Relaxed structures from a DFT study of Sn on Pb's site in PbSe (Fm-3m)

They can include metastable forms and reference structures, such as a clean host or a free molecule. Learned potentials proposed many of the starting structures, and made any amorphous part.

A periodic cell (Pb26Se27Sn), relaxed in r2SCAN+rVV10:
54
Lattice="9.2109 0 -9.2109 0 9.2109 -9.2109 9.2109 9.2109 0" pbc="T T T"
Sn 9.218 9.219 -18.413
Se 9.207 9.21 -15.407
Se 12.281 12.279 -15.359
Se 15.351 15.352 -15.362
Pb 6.15 6.14 -12.28
Se 9.21 6.14 -12.291
Pb 3.076 9.213 -12.283
Se 6.143 9.208 -12.291
Pb 9.219 9.213 -12.289
Se 12.28 9.21 -12.289
Pb 6.145 12.279 -12.283
Se 9.213 12.275 -12.29
Pb 12.284 12.282 -12.282
Se 15.351 12.279 -12.29
Pb 9.223 15.357 -12.273
Se 12.281 15.352 -12.291
Se 9.21 3.011 -9.219
Pb 6.144 3.071 -9.216
Pb 12.281 3.074 -9.214
Pb 3.075 6.147 -9.209
Se 6.14 6.143 -9.222
Pb 9.219 6.135 -9.207
Se 12.279 6.143 -9.221
Se 3.026 9.211 -9.225
Pb 6.137 9.213 -9.21
Se 9.208 9.202 -9.225
Pb 12.296 9.215 -9.214
Se 15.392 9.211 -9.214
Se 6.141 12.278 -9.218
Pb 9.213 12.294 -9.215
Se 12.282 12.278 -9.219
Pb 6.15 15.357 -9.208
Se 9.21 15.395 -9.218
Se 3.069 6.139 -6.151
Se 9.21 6.142 -6.15
Se 6.142 9.211 -6.153
Pb 6.144 0.002 -6.142
Pb 3.071 3.072 -6.144
Se 6.141 3.069 -6.149
Pb 9.211 3.073 -6.146
Pb 0.006 6.146 -6.14
Pb 6.146 6.142 -6.14
Pb 12.286 6.143 -6.142
Pb 3.072 9.215 -6.147
Pb 9.211 9.213 -6.128
Se 12.278 9.208 -6.15
Pb 6.141 12.285 -6.142
Se 9.212 12.276 -6.149
Pb 0.004 3.069 -3.07
Se 3.075 3.068 -3.079
Pb 3.081 6.141 -3.068
Se 6.141 6.14 -3.08
Pb 6.152 9.213 -3.066
Se 9.216 9.21 -3.042

A periodic cell (Pb26Se27Sn, charge +2), relaxed in r2SCAN+rVV10:
54
Lattice="9.2109 0 -9.2109 0 9.2109 -9.2109 9.2109 9.2109 0" pbc="T T T"
Sn 9.238 9.231 -18.394
Pb 12.318 12.327 -18.385
Se 9.247 9.216 -15.621
Se 15.381 15.368 -15.387
Pb 6.177 9.222 -15.324
Pb 12.369 9.223 -15.265
Pb 9.25 12.327 -15.315
Se 12.295 12.281 -15.338
Pb 12.324 15.346 -15.312
Pb 9.207 3.109 -12.275
Pb 12.28 6.139 -12.266
Se 9.188 6.17 -12.266
Se 6.121 9.214 -12.296
Pb 15.319 9.217 -12.316
Se 9.185 12.247 -12.257
Pb 12.288 12.299 -12.252
Se 15.332 12.271 -12.299
Pb 15.329 15.341 -12.303
Se 12.245 15.368 -12.251
Pb 3.094 9.222 -12.247
Pb 9.202 9.219 -12.247
Se 12.212 9.214 -12.227
Se 15.584 9.206 -9.255
Se 9.209 2.793 -9.213
Pb 6.149 3.11 -9.214
Pb 3.093 6.125 -9.185
Pb 9.219 6.12 -9.204
Se 6.157 6.173 -9.233
Se 12.258 6.184 -9.189
Se 2.798 9.216 -9.177
Pb 6.169 9.22 -9.218
Se 9.215 9.208 -9.205
Se 6.166 12.243 -9.237
Se 12.254 12.256 -9.188
Pb 9.235 12.422 -9.185
Pb 6.137 15.328 -9.224
Se 9.203 15.624 -9.218
Pb 12.38 9.23 -9.142
Se 6.172 3.063 -6.176
Se 9.232 6.183 -6.162
Se 6.197 9.214 -6.206
Se 9.233 12.261 -6.165
Pb 3.119 3.103 -6.093
Pb 0.028 6.125 -6.118
Pb 6.158 6.141 -6.14
Se 3.081 6.161 -6.129
Se 12.286 9.22 -6.139
Pb 6.173 12.299 -6.132
Pb 9.283 9.232 -6.045
Pb 6.128 3.094 -3.082
Pb 9.195 6.12 -3.074
Se 6.121 6.156 -3.088
Se 3.033 3.064 -3.039
Se 9.164 9.207 -2.843

A periodic cell (Pb26Se27Sn, charge +1, atomic moments summing to 0.7 μB), relaxed in r2SCAN+rVV10:
54
Lattice="9.2109 0 -9.2109 0 9.2109 -9.2109 9.2109 9.2109 0" pbc="T T T"
Pb 12.339 12.325 -18.362
Pb 15.396 15.355 -18.377
Sn 9.293 9.22 -18.339
Se 9.201 9.215 -15.539
Se 12.248 12.283 -15.382
Se 15.328 15.368 -15.396
Pb 6.182 9.229 -15.31
Pb 12.361 9.227 -15.274
Pb 9.272 12.325 -15.294
Pb 15.406 12.309 -15.297
Pb 12.34 15.358 -15.295
Se 9.169 6.155 -12.312
Se 6.089 9.22 -12.33
Se 12.217 9.217 -12.287
Se 9.17 12.267 -12.309
Se 15.316 12.278 -12.315
Se 12.235 15.368 -12.303
Pb 9.268 3.09 -12.23
Pb 6.185 6.15 -12.24
Pb 3.113 9.23 -12.241
Pb 9.249 9.222 -12.228
Pb 15.395 9.226 -12.239
Pb 6.187 12.313 -12.238
Pb 12.338 12.309 -12.228
Pb 9.258 15.357 -12.238
Se 6.108 6.157 -9.251
Se 9.162 9.21 -9.257
Se 15.384 9.214 -9.254
Se 6.113 12.266 -9.25
Se 9.181 2.931 -9.237
Pb 6.192 3.091 -9.156
Pb 3.123 6.125 -9.158
Pb 9.258 6.093 -9.165
Se 12.233 6.163 -9.238
Se 2.879 9.215 -9.219
Pb 6.193 9.221 -9.175
Pb 9.267 12.347 -9.157
Se 12.237 12.269 -9.236
Se 9.179 15.488 -9.239
Pb 12.383 9.223 -9.146
Se 6.118 3.067 -6.183
Se 3.037 6.151 -6.172
Se 9.182 6.161 -6.187
Se 6.135 9.216 -6.202
Se 12.249 9.216 -6.17
Se 9.184 12.269 -6.182
Pb 3.139 3.097 -6.075
Pb 0.056 6.125 -6.09
Pb 6.191 6.147 -6.089
Pb 9.277 9.222 -6.041
Se 3.026 3.068 -3.091
Se 6.102 6.157 -3.108
Pb 3.125 6.147 -3.024
Se 9.165 9.214 -3.04

A periodic cell (Pb26Se27Sn), relaxed in r2SCAN+rVV10:
54
Lattice="9.2109 0 -9.2109 0 9.2109 -9.2109 9.2109 9.2109 0" pbc="T T T"
Se 9.163 9.205 -15.493
Se 12.229 12.272 -15.43
Se 15.3 15.344 -15.432
Pb 6.215 9.225 -15.313
Pb 9.277 12.303 -15.32
Pb 12.341 15.359 -15.315
Se 9.16 6.134 -12.363
Se 6.083 9.206 -12.369
Se 12.221 9.198 -12.357
Se 9.159 12.271 -12.36
Se 15.299 12.272 -12.356
Se 12.229 15.34 -12.357
Pb 9.276 9.226 -12.253
Pb 6.205 6.163 -12.245
Pb 3.131 9.222 -12.244
Pb 6.204 12.297 -12.246
Pb 12.346 12.292 -12.245
Pb 9.279 15.375 -12.246
Se 9.165 2.998 -9.29
Se 6.082 6.133 -9.285
Se 12.227 6.13 -9.288
Se 2.951 9.199 -9.288
Se 9.139 9.193 -9.306
Se 15.302 9.204 -9.282
Se 6.085 12.271 -9.29
Se 12.223 12.27 -9.29
Se 9.163 15.378 -9.291
Pb 6.218 3.084 -9.184
Pb 3.134 6.143 -9.176
Pb 9.275 6.143 -9.184
Sn 0.112 9.233 -9.155
Pb 6.204 9.227 -9.171
Pb 12.37 9.222 -9.18
Pb 3.137 12.3 -9.174
Pb 9.27 12.317 -9.187
Pb 6.22 15.374 -9.182
Se 6.09 3.064 -6.22
Se 3.018 6.127 -6.22
Se 9.151 6.136 -6.226
Se 6.092 9.204 -6.223
Se 12.23 9.199 -6.22
Se 9.153 12.274 -6.223
Pb 3.131 3.083 -6.106
Pb 0.068 6.15 -6.113
Pb 6.203 6.156 -6.102
Pb 3.142 9.223 -6.096
Pb 9.281 9.223 -6.111
Pb 6.204 12.298 -6.106
Se 3.015 3.058 -3.146
Se 6.086 6.134 -3.145
Se 9.163 9.205 -3.137
Pb 0.065 3.078 -3.039
Pb 3.139 6.151 -3.036
Pb 6.222 9.223 -3.02

A periodic cell (Pb63Se64Sn, charge +1, atomic moments summing to 0.7 μB), relaxed in r2SCAN+rVV10:
128
Lattice="-12.2813 0 12.2813 0 12.2813 12.2813 -12.2813 12.2813 0" pbc="T T T"
Pb -3.071 3.074 0.006
Pb -6.134 6.141 0.011
Pb -9.2 9.204 0.01
Sn -12.26 12.284 0.022
Se -12.278 12.282 2.902
Pb -3.066 0.003 3.07
Pb -6.131 3.081 3.085
Se -3.065 3.072 3.071
Pb -9.196 6.142 3.086
Se -6.134 6.144 3.076
Pb -3.065 6.145 3.08
Pb -12.271 9.204 3.082
Se -9.209 9.214 3.073
Pb -6.129 9.21 3.084
Pb -9.193 12.284 3.089
Se -6.135 3.072 6.147
Pb -3.066 3.081 6.146
Pb -12.27 6.141 6.148
Se -9.206 6.144 6.148
Se -3.061 6.145 6.144
Pb -15.348 9.209 6.145
Se -12.277 9.221 6.139
Se -6.136 9.218 6.146
Pb -3.066 9.214 6.146
Pb -18.418 12.285 6.145
Se -15.348 12.285 6.13
Se -9.22 12.284 6.137
Se -12.276 15.348 6.139
Pb -9.197 3.081 6.151
Pb -6.132 6.145 6.15
Pb -9.198 9.21 6.153
Pb -12.286 12.285 6.151
Pb -9.213 0.004 9.216
Pb -12.276 3.073 9.211
Se -9.211 3.072 9.217
Pb -6.136 3.081 9.216
Pb -15.347 6.143 9.216
Se -12.279 6.138 9.219
Pb -9.202 6.145 9.217
Se -6.138 6.145 9.221
Pb -18.418 9.209 9.215
Se -15.351 9.215 9.212
Pb -12.277 9.201 9.202
Se -9.212 9.216 9.218
Pb -6.136 9.215 9.216
Se -3.07 9.213 9.212
Se -18.433 12.285 9.216
Pb -15.364 12.285 9.199
Se -12.287 12.284 9.17
Pb -9.196 12.285 9.211
Se -6.143 12.285 9.219
Se -15.351 15.354 9.213
Pb -12.277 15.368 9.204
Se -9.212 15.352 9.218
Pb -15.347 18.428 9.216
Se -12.279 18.431 9.22
Se -12.285 2.944 12.279
Se -15.345 6.138 12.285
Pb -12.276 6.139 12.287
Se -9.218 6.14 12.288
Se -18.425 9.221 12.286
Pb -15.361 9.2 12.286
Se -12.283 9.197 12.28
Pb -9.197 9.209 12.291
Se -6.14 9.224 12.286
Pb -3.07 9.215 12.286
Se -21.662 12.282 12.285
Pb -18.413 12.285 12.278
Se -15.394 12.284 12.276
Pb -12.273 12.283 12.29
Se -9.207 12.283 12.277
Pb -6.115 12.283 12.294
Se -2.959 12.285 12.269
Se -18.424 15.348 12.287
Se -6.14 15.345 12.287
Pb -21.481 15.363 12.292
Pb -15.36 15.368 12.286
Se -12.283 15.37 12.281
Pb -9.197 15.358 12.291
Pb -18.414 18.428 12.293
Se -15.344 18.431 12.284
Pb -12.278 18.428 12.285
Se -9.218 18.426 12.288
Se -12.284 21.622 12.28
Se -12.275 6.139 15.346
Se -18.426 12.284 15.343
Se -6.141 12.284 15.34
Se -12.275 18.427 15.346
Se -15.345 9.216 15.351
Pb -12.272 9.209 15.366
Se -9.211 9.219 15.352
Pb -15.352 12.284 15.368
Se -12.287 12.283 15.357
Pb -9.2 12.284 15.364
Se -9.211 15.349 15.353
Pb -24.552 15.363 15.364
Se -21.49 15.353 15.355
Pb -18.41 15.359 15.366
Se -15.345 15.352 15.351
Pb -12.273 15.357 15.366
Pb -21.476 18.427 15.368
Se -18.415 18.425 15.357
Pb -15.346 18.425 15.362
Pb -18.412 21.488 15.365
Se -15.347 21.496 15.352
Se -12.277 9.224 18.423
Pb -18.413 12.286 18.432
Se -15.344 12.285 18.421
Pb -12.27 12.283 18.448
Se -9.223 12.284 18.422
Se -12.276 15.345 18.423
Pb -21.478 15.36 18.435
Se -18.416 15.352 18.428
Pb -15.347 15.356 18.428
Pb -24.552 18.428 18.43
Se -21.487 18.425 18.429
Pb -18.413 18.425 18.431
Se -15.343 18.424 18.426
Pb -21.479 21.488 18.432
Se -18.417 21.498 18.427
Pb -12.277 9.216 21.493
Pb -15.348 12.286 21.496
Pb -18.417 15.356 21.498
Se -15.351 15.356 21.494
Pb -21.483 18.425 21.498
Se -18.419 18.424 21.502
Se -21.493 21.496 21.497
Se -12.295 12.285 21.604

A periodic cell (Pb63Se64Sn), relaxed in r2SCAN+rVV10:
128
Lattice="-12.2813 0 12.2813 0 12.2813 12.2813 -12.2813 12.2813 0" pbc="T T T"
Pb -6.138 6.143 0.003
Pb -9.209 9.217 0.008
Sn -12.273 12.291 0.017
Se -12.282 12.281 3.026
Pb -6.14 3.071 3.072
Se -3.071 3.071 3.073
Pb -9.209 6.143 3.074
Se -6.139 6.142 3.073
Pb -3.067 6.142 3.073
Pb -12.277 9.218 3.075
Se -9.207 9.211 3.075
Pb -6.138 9.213 3.075
Pb -15.344 12.283 3.073
Pb -9.214 12.284 3.071
Pb -12.279 15.349 3.068
Pb -9.21 3.072 6.143
Se -6.139 3.071 6.143
Pb -12.279 6.143 6.145
Se -9.209 6.142 6.144
Pb -6.138 6.143 6.145
Se -3.067 6.142 6.145
Pb -15.346 9.214 6.146
Se -12.278 9.212 6.145
Pb -9.209 9.213 6.145
Se -6.138 9.213 6.145
Pb -3.067 9.212 6.145
Pb -18.419 12.282 6.145
Se -15.35 12.282 6.142
Pb -12.279 12.282 6.122
Se -9.21 12.283 6.146
Pb -6.137 12.283 6.145
Pb -15.348 15.351 6.144
Se -12.279 15.353 6.143
Pb -9.209 15.353 6.143
Pb -12.278 18.423 6.146
Pb -12.278 3.073 9.221
Se -9.209 3.071 9.212
Pb -15.346 6.141 9.216
Se -12.278 6.141 9.213
Pb -9.209 6.142 9.216
Se -6.138 6.142 9.215
Pb -18.417 9.214 9.217
Se -15.347 9.212 9.216
Pb -12.277 9.209 9.213
Se -9.208 9.213 9.215
Pb -6.137 9.213 9.217
Se -3.064 9.214 9.218
Pb -21.488 12.284 9.219
Se -18.421 12.283 9.214
Pb -15.35 12.283 9.213
Se -12.277 12.281 9.202
Pb -9.205 12.283 9.214
Se -6.136 12.282 9.216
Pb -3.065 12.285 9.219
Pb -18.42 15.352 9.215
Se -15.349 15.353 9.214
Pb -12.279 15.355 9.213
Se -9.209 15.352 9.214
Pb -6.137 15.353 9.213
Pb -15.347 18.422 9.216
Se -12.278 18.426 9.215
Pb -9.208 18.424 9.216
Pb -12.274 21.494 9.222
Se -12.281 3.022 12.281
Pb -15.344 3.071 12.284
Pb -9.215 3.071 12.286
Se -15.35 6.142 12.285
Pb -12.278 6.118 12.284
Se -9.207 6.143 12.284
Se -18.419 9.213 12.286
Pb -15.35 9.21 12.286
Se -12.279 9.203 12.284
Pb -9.204 9.212 12.286
Se -6.134 9.214 12.285
Se -21.536 12.281 12.279
Pb -18.44 12.283 12.284
Se -15.359 12.281 12.285
Pb -12.279 12.283 12.285
Se -9.202 12.282 12.281
Pb -6.12 12.282 12.286
Se -3.025 12.281 12.282
Se -18.422 15.353 12.284
Pb -15.351 15.355 12.285
Se -12.28 15.358 12.283
Pb -9.208 15.354 12.284
Se -6.137 15.351 12.283
Pb -18.419 18.425 12.285
Se -15.349 18.426 12.285
Pb -12.279 18.444 12.286
Se -9.209 18.424 12.284
Pb -15.344 21.496 12.29
Se -12.281 21.538 12.282
Se -12.279 6.143 15.357
Pb -9.209 6.142 15.353
Se -15.349 9.213 15.356
Pb -12.278 9.213 15.359
Se -9.209 9.212 15.355
Se -18.419 12.283 15.352
Pb -15.349 12.284 15.357
Se -12.282 12.282 15.36
Pb -9.209 12.283 15.356
Se -6.135 12.283 15.354
Se -21.488 15.355 15.355
Pb -18.42 15.354 15.354
Se -15.35 15.352 15.354
Pb -12.28 15.353 15.356
Se -9.211 15.353 15.353
Se -18.42 18.424 15.354
Pb -15.349 18.424 15.355
Se -12.28 18.424 15.354
Pb -18.418 21.495 15.356
Se -15.349 21.493 15.355
Se -12.278 9.214 18.431
Se -15.346 12.283 18.428
Pb -12.277 12.284 18.442
Se -9.21 12.283 18.429
Se -18.42 15.352 18.424
Pb -15.35 15.354 18.425
Se -12.28 15.351 18.428
Se -21.49 18.424 18.425
Pb -18.418 18.424 18.425
Se -15.349 18.423 18.425
Pb -21.488 21.495 18.427
Se -18.418 21.494 18.426
Se -12.279 12.28 21.537
Se -15.349 15.351 21.494
Se -18.419 18.424 21.496
Se -21.49 21.495 21.497

A periodic cell (Pb26Se27Sn), relaxed in r2SCAN+rVV10:
54
Lattice="9.2109 0 -9.2109 0 9.2109 -9.2109 9.2109 9.2109 0" pbc="T T T"
Se 9.278 9.205 -15.322
Se 12.352 12.28 -15.301
Se 15.427 15.354 -15.304
Pb 9.167 9.195 -12.34
Pb 12.241 12.259 -12.333
Pb 15.314 15.331 -12.341
Se 9.284 6.144 -12.226
Se 6.218 9.214 -12.236
Se 12.35 9.21 -12.226
Se 9.286 12.28 -12.228
Se 15.425 12.281 -12.234
Se 12.355 15.35 -12.232
Pb 9.179 6.101 -9.258
Pb 6.085 9.194 -9.273
Pb 12.234 9.191 -9.274
Pb 9.179 12.271 -9.267
Pb 15.315 12.271 -9.271
Pb 12.24 15.339 -9.272
Se 9.284 3.033 -9.166
Se 6.221 6.142 -9.165
Se 12.36 6.14 -9.161
Se 3.143 9.208 -9.166
Se 15.496 9.21 -9.167
Se 6.221 12.281 -9.161
Se 12.36 12.28 -9.16
Se 9.285 15.409 -9.166
Se 9.301 9.218 -9.143
Pb 9.171 3.035 -6.202
Pb 6.096 6.123 -6.202
Pb 12.241 6.118 -6.194
Pb 3.01 9.192 -6.217
Pb 9.159 9.192 -6.181
Pb 15.308 9.191 -6.205
Pb 6.097 12.265 -6.199
Pb 12.241 12.26 -6.193
Pb 9.174 15.336 -6.205
Se 6.216 3.071 -6.093
Se 3.138 6.139 -6.091
Se 9.284 6.142 -6.088
Se 6.217 9.212 -6.089
Se 12.355 9.207 -6.085
Se 9.285 12.281 -6.088
Pb 6.099 3.059 -3.128
Pb 3.027 6.125 -3.126
Pb 9.175 6.116 -3.129
Pb 6.086 9.192 -3.136
Pb 12.232 9.192 -3.127
Pb 9.17 12.273 -3.124
Se 3.143 3.073 -3.021
Se 6.216 6.145 -3.024
Se 9.279 9.214 -2.97
Pb 3.027 3.041 -0.062
Pb 6.1 6.115 -0.058
Sn 9.138 9.184 -0.091

A periodic cell (Pb63Se64Sn), relaxed in r2SCAN+rVV10:
128
Lattice="-12.2813 0 12.2813 0 12.2813 12.2813 -12.2813 12.2813 0" pbc="T T T"
Se -3.108 3.064 3.035
Pb -0.042 3.053 3.024
Se -6.178 6.135 3.033
Pb -3.11 6.133 3.032
Se -9.246 9.203 3.036
Pb -6.184 9.207 3.028
Se -12.309 12.275 3.021
Pb -9.264 12.274 3.018
Se -6.179 3.063 6.105
Pb -3.112 3.064 6.101
Se -9.25 6.135 6.105
Pb -6.182 6.133 6.102
Se -3.109 6.133 6.104
Pb -0.043 6.13 6.1
Se -12.32 9.205 6.109
Pb -9.255 9.207 6.098
Se -6.18 9.204 6.103
Pb -3.115 9.201 6.098
Se -15.382 12.275 6.111
Pb -12.318 12.274 6.081
Se -9.243 12.274 6.111
Pb -6.188 12.274 6.096
Se -12.321 15.345 6.109
Pb -9.256 15.341 6.098
Se -9.248 3.064 9.176
Pb -6.183 3.064 9.172
Se -12.319 6.136 9.181
Pb -9.252 6.134 9.173
Se -6.178 6.133 9.174
Pb -3.114 6.131 9.169
Se -15.385 9.208 9.179
Pb -12.322 9.208 9.175
Se -9.249 9.205 9.175
Pb -6.185 9.201 9.169
Se -3.106 9.207 9.177
Pb -0.041 9.201 9.171
Se -18.452 12.275 9.182
Pb -15.391 12.275 9.174
Se -12.312 12.276 9.19
Pb -9.256 12.275 9.17
Se -6.169 12.275 9.18
Pb -3.118 12.275 9.165
Se -15.386 15.343 9.178
Pb -12.323 15.343 9.174
Se -9.249 15.345 9.175
Pb -6.186 15.348 9.169
Se -12.319 18.417 9.181
Pb -9.251 18.415 9.173
Pb -9.259 3.053 12.241
Se -15.382 6.136 12.245
Pb -12.318 6.115 12.246
Se -9.245 6.132 12.245
Pb -6.182 6.13 12.241
Se -18.454 9.205 12.244
Pb -15.388 9.209 12.242
Pb -9.251 9.2 12.242
Se -6.17 9.205 12.244
Pb -3.111 9.2 12.242
Pb -18.483 12.275 12.246
Pb -12.318 12.276 12.246
Pb -6.169 12.275 12.24
Sn -0.066 12.27 12.219
Se -18.455 15.345 12.245
Pb -15.391 15.342 12.242
Pb -9.249 15.35 12.242
Se -6.169 15.346 12.245
Pb -3.109 15.348 12.242
Se -15.382 18.416 12.245
Pb -12.318 18.432 12.245
Se -9.244 18.42 12.245
Pb -6.181 18.419 12.241
Pb -9.256 21.495 12.241
Se -12.312 3.026 12.251
Se -12.312 9.199 12.251
Se -21.539 12.275 12.255
Se -15.371 12.276 12.251
Se -9.216 12.275 12.257
Se -3.028 12.275 12.253
Se -12.312 15.357 12.251
Se -12.312 21.533 12.251
Se -12.319 6.132 15.318
Pb -9.255 6.131 15.309
Se -15.388 9.205 15.315
Pb -12.322 9.2 15.313
Se -9.245 9.201 15.319
Pb -6.183 9.204 15.312
Se -18.453 12.275 15.321
Pb -15.394 12.275 15.308
Se -12.306 12.275 15.345
Pb -9.248 12.274 15.317
Se -6.164 12.274 15.321
Pb -3.106 12.274 15.313
Se -21.528 15.347 15.318
Pb -18.466 15.341 15.309
Se -15.389 15.345 15.316
Pb -12.323 15.349 15.315
Se -9.245 15.349 15.319
Pb -6.183 15.344 15.311
Se -18.459 18.414 15.314
Pb -15.392 18.414 15.314
Se -12.319 18.419 15.319
Pb -9.254 18.417 15.31
Se -15.388 21.486 15.316
Pb -12.323 21.494 15.308
Se -12.32 9.205 18.393
Pb -9.253 9.204 18.381
Se -15.384 12.275 18.394
Pb -12.324 12.275 18.395
Se -9.243 12.275 18.4
Pb -6.182 12.274 18.384
Se -18.461 15.345 18.385
Pb -15.396 15.348 18.38
Se -12.32 15.346 18.394
Pb -9.254 15.344 18.382
Se -21.532 18.415 18.386
Pb -18.463 18.415 18.383
Se -15.391 18.416 18.386
Pb -12.325 18.418 18.384
Se -18.46 21.485 18.386
Pb -15.394 21.484 18.382
Se -12.31 12.275 21.532
Pb -9.253 12.275 21.459
Se -15.387 15.344 21.459
Pb -12.323 15.347 21.456
Se -18.459 18.416 21.455
Pb -15.395 18.418 21.45
Se -21.529 21.486 21.457
Pb -18.463 21.485 21.452

A periodic cell (Pb26Se27Sn, charge +2), relaxed in HSE06:
54
Lattice="9.2109 0 -9.2109 0 9.2109 -9.2109 9.2109 9.2109 0" pbc="T T T"
Sn 9.229 9.223 -18.404
Pb 12.313 12.32 -18.386
Se 9.228 9.214 -15.675
Se 15.377 15.369 -15.387
Pb 6.169 9.22 -15.322
Pb 12.356 9.221 -15.279
Pb 9.25 12.319 -15.321
Se 12.292 12.28 -15.341
Pb 15.384 12.302 -15.335
Pb 12.327 15.342 -15.31
Pb 9.215 3.103 -12.266
Pb 12.29 6.14 -12.268
Se 9.188 6.168 -12.263
Pb 3.097 9.221 -12.255
Se 6.123 9.212 -12.296
Se 9.186 12.246 -12.256
Pb 12.298 12.301 -12.253
Se 15.33 12.266 -12.302
Pb 9.204 15.339 -12.27
Pb 15.338 15.337 -12.296
Se 12.246 15.369 -12.255
Pb 9.203 9.219 -12.223
Se 12.213 9.215 -12.239
Se 9.202 2.731 -9.22
Pb 6.158 3.104 -9.207
Pb 3.09 6.132 -9.182
Se 6.16 6.171 -9.234
Pb 9.224 6.178 -9.2
Se 12.252 6.183 -9.194
Se 2.745 9.215 -9.196
Pb 6.193 9.22 -9.218
Se 9.223 9.22 -9.197
Se 15.64 9.207 -9.249
Se 6.166 12.243 -9.235
Se 12.247 12.256 -9.191
Pb 9.243 12.37 -9.176
Pb 6.151 15.336 -9.216
Se 9.201 15.68 -9.218
Pb 12.361 9.231 -9.146
Se 6.165 3.06 -6.176
Se 9.228 6.183 -6.168
Se 6.186 9.215 -6.205
Se 9.229 12.26 -6.171
Pb 3.122 3.114 -6.089
Pb 0.03 6.132 -6.12
Pb 6.156 6.142 -6.13
Se 3.077 6.161 -6.132
Pb 9.278 9.234 -6.066
Se 12.274 9.222 -6.15
Pb 6.136 3.097 -3.073
Se 6.12 6.154 -3.089
Pb 6.12 9.215 -3.094
Se 3.035 3.061 -3.045
Se 9.169 9.209 -2.787

A periodic cell (Pb26Se27Sn, charge +1, net moment 1 μB), relaxed in HSE06:
54
Lattice="9.2109 0 -9.2109 0 9.2109 -9.2109 9.2109 9.2109 0" pbc="T T T"
Pb 12.344 12.329 -18.358
Sn 9.296 9.22 -18.333
Se 9.206 9.216 -15.55
Se 12.251 12.279 -15.381
Se 15.324 15.362 -15.402
Pb 6.191 9.223 -15.295
Pb 12.371 9.227 -15.263
Pb 9.278 12.327 -15.291
Pb 15.411 12.303 -15.297
Pb 12.348 15.349 -15.287
Se 9.165 6.162 -12.308
Se 6.094 9.213 -12.325
Se 12.196 9.217 -12.289
Pb 15.385 9.233 -12.251
Se 9.169 12.26 -12.305
Se 15.307 12.281 -12.325
Se 12.229 15.363 -12.305
Pb 9.258 3.098 -12.23
Pb 6.183 6.149 -12.242
Pb 12.331 6.156 -12.232
Pb 3.128 9.224 -12.235
Pb 9.244 9.223 -12.207
Pb 6.192 12.3 -12.231
Pb 12.339 12.304 -12.226
Pb 9.262 15.348 -12.231
Se 6.112 6.164 -9.255
Se 9.165 9.212 -9.255
Se 15.388 9.21 -9.254
Se 6.113 12.26 -9.251
Se 9.171 15.508 -9.25
Se 9.179 2.908 -9.243
Pb 6.196 3.098 -9.166
Pb 3.123 6.123 -9.155
Pb 9.261 6.106 -9.162
Se 12.231 6.167 -9.235
Se 2.866 9.218 -9.214
Pb 6.215 9.224 -9.18
Pb 12.384 9.225 -9.156
Pb 9.268 12.35 -9.152
Se 12.232 12.264 -9.234
Pb 6.193 15.347 -9.161
Se 6.114 3.068 -6.188
Se 3.037 6.152 -6.172
Se 9.184 6.165 -6.188
Se 6.131 9.217 -6.222
Se 12.243 9.217 -6.179
Se 9.185 12.265 -6.187
Pb 3.137 3.108 -6.074
Pb 0.058 6.123 -6.091
Pb 6.193 6.157 -6.094
Pb 9.268 9.227 -6.041
Se 3.02 3.068 -3.093
Se 6.098 6.154 -3.11
Se 9.164 9.21 -3.035

A periodic cell (Pb26Se27Sn), relaxed in HSE06:
54
Lattice="9.2109 0 -9.2109 0 9.2109 -9.2109 9.2109 9.2109 0" pbc="T T T"
Sn 9.218 9.219 -18.413
Se 9.207 9.21 -15.407
Se 12.281 12.279 -15.359
Se 15.351 15.352 -15.362
Pb 6.15 6.14 -12.28
Se 9.21 6.14 -12.291
Pb 3.076 9.213 -12.283
Se 6.143 9.208 -12.291
Pb 9.219 9.213 -12.289
Se 12.28 9.21 -12.289
Pb 6.145 12.279 -12.283
Se 9.213 12.275 -12.29
Pb 12.284 12.282 -12.282
Se 15.351 12.279 -12.29
Pb 9.223 15.357 -12.273
Se 12.281 15.352 -12.291
Se 9.21 3.011 -9.219
Pb 6.144 3.071 -9.216
Pb 12.281 3.074 -9.214
Pb 3.075 6.147 -9.209
Se 6.14 6.143 -9.222
Pb 9.219 6.135 -9.207
Se 12.279 6.143 -9.221
Se 3.026 9.211 -9.225
Pb 6.137 9.213 -9.21
Se 9.208 9.202 -9.225
Pb 12.296 9.215 -9.214
Se 15.392 9.211 -9.214
Se 6.141 12.278 -9.218
Pb 9.213 12.294 -9.215
Se 12.282 12.278 -9.219
Pb 6.15 15.357 -9.208
Se 9.21 15.395 -9.218
Se 3.069 6.139 -6.151
Se 9.21 6.142 -6.15
Se 6.142 9.211 -6.153
Pb 6.144 0.002 -6.142
Pb 3.071 3.072 -6.144
Se 6.141 3.069 -6.149
Pb 9.211 3.073 -6.146
Pb 0.006 6.146 -6.14
Pb 6.146 6.142 -6.14
Pb 12.286 6.143 -6.142
Pb 3.072 9.215 -6.147
Pb 9.211 9.213 -6.128
Se 12.278 9.208 -6.15
Pb 6.141 12.285 -6.142
Se 9.212 12.276 -6.149
Pb 0.004 3.069 -3.07
Se 3.075 3.068 -3.079
Pb 3.081 6.141 -3.068
Se 6.141 6.14 -3.08
Pb 6.152 9.213 -3.066
Se 9.216 9.21 -3.042
